Calculated properties

wittichenite BiCu3S3 | revPBE+D3 (remark: it relaxed far from the starting structure; the highest polar mode's) | Γ-point TO mode frequency 372 1/cm
Na2ZnGe2Se6 (I4/mcm) | RPBE | enthalpy of formation -0.60 eV per atom
B2 RuAl (Pm-3m) | PBEsol | enthalpy of formation -0.63 eV per atom; vs experiment: formation enthalpy = -120 kJ/mol, or -0.64 eV/atom
Dy-211 (BaDy2CuO5) | PBEsol | lattice parameter a 12.070 Å | unit-cell edge length b 5.618 Å | lattice parameter c 7.094 Å; vs experiment: a = 12.206, b = 5.673, c = 7.136 Å (diffraction, on the paper's own axes)
CdCl2-type CoCl2, geometry from r2SCAN+U with rVV10 dispersion | B3LYP (remark: it relaxed far from the starting structure) | computed smallest direct gap 4.04 eV; vs experiment: optical gap = 3.35 eV (single crystal, charge-transfer absorption edge)
beta-FeSO4 | PBE | V/N 12.3 Å³/atom; vs experiment: volume = 11.81 Å³/atom (293 K, diffraction)
Tl3VS4 (I-43m) | SCAN | V/N 27.1 Å³/atom; vs experiment: volume = 26.41 Å³/atom (diffraction)
Pd(IO3)2 (Pbca) | optB86b-vdW | lattice parameter a 5.767 Å | unit-cell edge length b 5.977 Å | lattice parameter c 15.136 Å; vs experiment: a = 5.839, b = 6.037, c = 15.071 Å (293 K, diffraction, on the paper's own axes)
wurtzite ZnS (P63mc) | RPBE | lattice parameter a 3.895 Å | lattice parameter c 6.379 Å; vs experiment: a = 3.82, c = 6.238 Å (wurtzite)
BaV2O5(SeO3) (Pnma), on the r2SCAN structure | r²SCAN with its own U and V | computed band gap 3.52 eV; vs experiment: band gap = 2.13 eV (powder, UV-vis diffuse reflectance)
rock-salt CsF (Fm-3m) | r²SCAN0 (remark: of the electrons alone, at long wavelengths) | refractive index 1.48 | optical anisotropy Δn 0.000; vs experiment: refractive index = 1.48 (at 390 nm)
Ba2B10O17 (P-1), with r2SCAN cell and atomic positions | G0W0 and the Bethe-Salpeter equation, for the lowest exciton, which may be dark or indirect | computed optical gap 7.53 eV